First-principles data

formula; space group; experimental value; method; lowest optical phonon frequency at Γ from r2SCAN+U (negative if imaginary) [1/cm]; max. phonon frequency at q = 0 (r2SCAN+U, without NAC) [1/cm]; min ωph(q) over cell-doubling q (r2SCAN+U, < 0 if imaginary) [1/cm]; r2SCAN+U most negative phonon frequency (0 if no imaginary modes) [1/cm]; upper limit of the r²SCAN+U phonon spectrum [1/cm]; r²SCAN+U mean phonon frequency ⟨ω⟩ [1/cm]
rock salt manganese(II) oxide; -; highest zone-centre phonon = 262.1 cm⁻¹ (rock salt, paramagnetic, 300 K, inelastic neutron scattering); harmonic phonons (r2SCAN+U, with PBE+U's Born charges); 240; 286; 135; 0; 537; 267
LiNi3O4; C2/m; -; r2SCAN+U, harmonic; 162; 579; 110; 0; 614; 349
Li6AlCrO4F4; P2/m; -; harmonic phonons (r2SCAN+U, with PBEsol+U's Born charges); 115; 733; 60; 0; 762; 380
K2NiF5; P4/mmm; -; harmonic phonons (r2SCAN+U, with PBEsol+U's Born charges); 95; 596; 36; 0; 634; 250
Li2CrO3; Immm; -; r2SCAN+U, harmonic; 234; 628; 100; 0; 684; 396
ScTiO3; Pnma; -; r2SCAN+U, harmonic; 19; 665; 25; 0; 721; 359
γ-lithium iron(III) oxide; I41/amd; -; harmonic phonons (r2SCAN+U, with PBE+U's Born charges); 145; 535; 116; 0; 649; 362
lithium tetrafluoronickelate(II); I4/mmm; -; harmonic phonons (r2SCAN+U, with PBE+U's Born charges); 158; 468; 100; 0; 609; 293
orthorhombic lithium manganese(III) oxide; -; highest zone-centre phonon = 657 cm⁻¹ (powder, Raman); harmonic phonons (r2SCAN+U, with PBE+U's Born charges); 94; 658; 84; 0; 733; 363